CsVMo2O8 (#164), pressure: 2 GPa / PW91 / largest on-site spin moment: 1.554 μ_B
Ti5CoSn3 (P63/mcm) / PBE / largest on-site spin moment: 0.000 μ_B
Li2NiMn3O8 (#166), (0001) plane strained biaxially by -1% / r²SCAN (remark: not the ground state) / largest on-site spin moment: 2.556 μ_B; vs experiment: LiNi0.5Mn1.5O4 (P4332): ordered moment = 2.8 μB (for Mn, at 5 K, by neutron diffraction, on a powder)
Ba2Mg3MnCd4 (#129) / PBE / largest on-site spin moment: 3.880 μ_B
Tl3VF8 (#63) / PBE+U / largest on-site spin moment: 0.000 μ_B
EuZn2Ge2 (#129), (110) plane strained biaxially by +4.5% / PBEsol / largest on-site spin moment: 6.564 μ_B / strain energy per atom: 29.65 meV/atom / direction-averaged in-plane stress σ_ip (positive for tension): 5.263 GPa
EuLaNiGa7 (#99) / PBE+U / largest on-site spin moment: 6.720 μ_B
Ge2MnS4, isolated sheet / PBEsol / largest on-site spin moment: 3.032 μ_B
Rb2KFeF6 (#225) / PBE+U / largest on-site spin moment: 4.328 μ_B
Pb2TiVS6 (#25) / r²SCAN / largest on-site spin moment: 1.112 μ_B
Mg3FeSi2O8 (#26), ε_[010] = +0.75%, uniaxial / PBEsol / largest on-site spin moment: 3.572 μ_B / strain energy per atom: 0.414 meV/atom / axial stress under uniaxial loading (tensile positive): 1.862 GPa
CuMnO2 (#2) / vdW-DF-cx / largest on-site spin moment: 3.477 μ_B; vs experiment: ordered moment = 3.03 μB (triclinic low-temperature crednerite (C-1 setting), for Mn, 4 K, neutron powder diffraction)
Sr2MnO4 (#139), shear strain of +3.38% between the [100] and [001] directions / PBE / largest on-site spin moment: 2.583 μ_B; vs experiment: unstrained Sr2MnO4 (K2NiF4 type, I4/mmm): ordered moment = 2.42 μB (for Mn, along c, neutron diffraction)
Ba2MnCu2O5 (#65) / PBE+U / largest on-site spin moment: 4.410 μ_B
CdMnS2 (#8), ε_[100] = +0.8%, uniaxial / PBEsol / largest on-site spin moment: 4.269 μ_B / strain energy per atom: 0.195 meV/atom / axial stress under uniaxial loading (tensile positive): 0.377 GPa
Fe2GaO4 (#74), (100) plane strained biaxially by -0.5% / PBEsol / largest on-site spin moment: 3.570 μ_B / strain energy per atom: 0.585 meV/atom / direction-averaged in-plane stress σ_ip (positive for tension): -1.525 GPa
Rb2NiO2 (#139) / PBE / largest on-site spin moment: 1.134 μ_B
rock-salt TbN / PBE / largest on-site spin moment: 5.876 μ_B / Poisson's ratio (Hill): 0.190 / longitudinal wave speed c_L in a polycrystal: 5.488 km s⁻¹ / aggregate shear-wave velocity V_S: 3.394 km s⁻¹ / Debye temperature (elastic): 454.0 K; vs experiment: ordered moment = 7 μB (powder, for Tb, neutron diffraction)
orthorhombic LiCuVO4 / PBE / largest on-site spin moment: 0.586 μ_B; vs experiment: ordered moment = 0.31 μB (for Cu, by neutron diffraction, on a single crystal)
IrMn (#123), ε_[110] = -1.5%, uniaxial / LDA (remark: doubtful) / largest on-site spin moment: 0.721 μ_B
FeNiCl4 (#65) / r²SCAN / largest on-site spin moment: 3.480 μ_B
Na6Co2O5 (P42/mnm) / PBE+U / largest on-site spin moment: 2.490 μ_B
double perovskite Bi2CrFeO6 / PBE+U / largest on-site spin moment: 4.280 μ_B
NaNiGe2O6 (#15) / r²SCAN / largest on-site spin moment: 1.160 μ_B